Calculated properties

tetragonal ordered InP₀.₈Sb₀.₂ [I4̄m2] was studied in PET-OMat-S (machine-learned potential), where its atomic volume equals 28.3 A^3/atom.
tetragonal Pd₅Pb₇ [I4mm] was studied in PBEsol, where its bulk modulus K equals 85 GPa.
In2O3 [P63/mmc] (at 2 GPa) was studied in BLYP (remark: without LO-TO splitting), where its highest Γ-point phonon frequency equals 562 cm⁻¹. Measurements on In2O3 (cubic bixbyite, Ia-3) at ambient pressure find a highest zone-centre phonon of 628 cm⁻¹ (powder, 300 K, Raman scattering).
Within HSE06, monoclinic ordered Ge₀.₆₂₅Si₀.₃₇₅ [Cm] (under biaxial strain of +2% in the (010) plane) is found to have a theoretical Eg^dir of 1.157 eV, a strain energy of 10.16 meV atom⁻¹ and a mean in-plane stress (negative in compression) of 3.632 GPa.